First-principles data

1. rhombohedral AlBiO3 (space group R3c, #161), (0001) biaxial strain, ε = -2.25%: DFT-PBEsol harmonic mean of the directional hole effective masses 1.644 m_e, ΔE vs. the undeformed cell 15.41 meV per atom, mean in-plane stress (negative in compression) -9.935 GPa
2. trigonal tellurium (space group P3121, #152), (10-10)-plane biaxial strain: +1.5%, cell clamped out of plane: PBEsol+D3 (remark: without LO-TO splitting) highest optical phonon frequency at Γ 120 1/cm [experiment: unstrained Te (hexagonal (trigonal) tellurium, P3121): highest zone-centre phonon = 141.1 cm⁻¹ (Raman)]
3. Ge5Si11 (space group Pm, #6), (001)-plane biaxial strain: +1%, cell clamped out of plane: PBE+rVV10L theoretical band gap 0.44 eV
4. AlInN8Y6 (space group C2/m, #12), under uniaxial strain of +0.75% in the [100] direction: HSE06+D3(BJ)-ATM theoretical band gap 1.68 eV
5. dicobalt carbide (Co2C) (space group Pnnm, #58), (001) biaxial strain, ε = +1.2%: DFT-PBE theoretical band gap 0.00 eV
6. zinc sulfide (ZnS) (space group P63/mmc, #194): PET-OMat-S (machine-learned potential) relative total energy (R3m phase taken as zero) 343.1 meV per atom
7. AlGa3InN8Y3 (space group Pm, #6), under uniaxial strain of +3% in the [001] direction: PET-OMAD-S+D3(BJ) (machine-learned potential) V/N 13.8 Å³/atom
8. AsIn6P5 (space group Pmm2, #25): DFT (LDA) harmonic mean of the directional hole effective masses 0.071 m_e
9. Ga3InS4 (space group P3m1, #156), under uniaxial strain of +3% in the [1-100] direction: DFT (LDA) ΔE vs. the undeformed cell 5.540 meV per atom, applied uniaxial stress (σ > 0 for tension) 2.730 GPa
10. rocksalt niobium carbide (space group Fm-3m, #225): DFT-PBEsol D(E) averaged from about 0.2 eV below to about 0.2 eV above EF 0.359 states/eV per atom
11. MoSSe (space group P-3m1, #164), (0001) biaxial strain, ε = -3%: PBE+D3(BJ) (remark: without LO-TO splitting) highest optical phonon frequency at Γ 452 1/cm [experiment: MoSSe (Janus 2H-type monolayer, P3m1): highest zone-centre phonon = 441 cm⁻¹ (monolayer, 298 K, Raman)]
12. S3SiZn (space group Cc, #9), under uniaxial strain of +3% in the [001] direction: SevenNet-l3i5 (machine-learned potential) V/N 22.0 Å³/atom
13. Au3La (space group P4/mmm, #123): DFT-PBEsol (remark: without LO-TO splitting) highest optical phonon frequency at Γ 138 1/cm
14. FeOCl (space group P2/c), -0.5% uniaxial strain along [100]: LDA+U magnetic moment 0.00 μB per atom
15. gallium nitride (GaN), 2D form: HSE06@PBE conduction band minimum below the vacuum level 2.80 eV
16. IrPtSi4Ti2 (space group Pm, #6): PET-OMat-S (machine-learned potential) (remark: without LO-TO splitting) highest optical phonon frequency at Γ 464 1/cm
17. BaCaHf2O6 (space group Amm2): SCAN effective mass of electrons 0.63 m_e
18. Al2OsRh (space group Fm-3m, #225): optB86b-vdW D(E) averaged from about 0.2 eV below to about 0.2 eV above EF 0.309 states/eV per atom, Fermi velocity averaged over the Fermi surface 8.214 10⁵ m/s, arithmetic mean of the Voigt and Reuss shear moduli 126.0 GPa, VRH-averaged elastic modulus E 318.5 GPa, c11 388.4 GPa, c12 143.1 GPa
19. P4Te3 (space group R-3m, #166): DFT (LDA) formation enthalpy 0.19 eV atom⁻¹
20. HfCoNiSi2 (space group I-4m2), -0.8% biaxial strain in the (001) plane: DFT-r2SCAN unit-cell parameter a 3.659 Å, length of lattice vector c 9.746 Å, mass density 8.968 g/cc, mean nearest-neighbor separation 2.355 Å, minimum distance from Si to its nearest neighbors 2.237 Å, longest Si bond length in the first coordination shell 2.300 Å
21. AlMn (space group P4/mmm, #123): DFT-r2SCAN (remark: not the ground state; doubtful: it relaxed to a cell whose proportions differ from the given one's by over 8%) D(E) averaged from about 0.4 eV below to about 0.4 eV above EF 0.918 states/eV per atom, highest phonon frequency at q = 0 for the cell used in the calculation 307.3 1/cm, largest on-site spin moment 3.329 μ_B [experiment: AlMn (τ, P4/mmm): ordered moment = 1.94 μB (for Mn)]
22. GaInSSe (space group P-6m2, #187), under an applied pressure of 6 GPa: DFT (LDA) V/N 21.5 Å³/atom
23. AsGa3In4P6 (space group R3m, #160): DFT-PBEsol V/N 23.5 Å³/atom
24. Ba2MnMoO6 (space group Fm-3m, #225): PBE+U magnetic moment 0.49 μB per atom
25. Ag2CrFeO4 (space group C2): PBE+U magnetic moment 0.08 μB per atom
26. SSeZn2 (space group R3m, #160): DFT (LDA) V/N 20.2 Å³/atom
27. NiCoIn (space group P63/mmc): DFT-PBEsol D(E) averaged from about 0.2 eV below to about 0.2 eV above EF 1.293 states/eV per atom, spin polarization near EF -48.61 %, largest on-site spin moment 0.819 μ_B
28. AsGa2AlP4 (space group P-4m2): MACE-MPA-0 (machine-learned potential) formation enthalpy -0.22 eV atom⁻¹
29. N3TaV2 (space group Cm, #8): MACE-MPA-0 (machine-learned potential) V/N 9.5 Å³/atom
30. PZT 50/50 (Pb2ZrTiO6) (space group Pmm2, #25), (001) biaxial strain, ε = -2.25%: rev-vdW-DF2 theoretical direct band gap 2.321 eV
31. Ga2S2Se (space group Imm2, #44): GW (G0W0@PBE) theoretical band gap 1.62 eV
32. N4NbTi3 (space group Cmmm, #65): DFT-PBEsol formation enthalpy -1.74 eV atom⁻¹